Computed values

Pt3P2 (#8) | the learned potential PET-MAD, at its own relaxed structure and not DFT's | volume in a learned potential, at its own relaxed structure 16.84 Å³ per atom | formation energy in a learned potential, at its own relaxed structures -0.468 eV per atom | energy above rivals in a learned potential, at its own relaxed structures 73 meV per atom
CaCO3 (#4) | r²SCAN | volume 11.6 Å³/atom; vs lab value: CaCO3 (R-3c): volume = 12.25 Å³/atom (297 K, diffraction)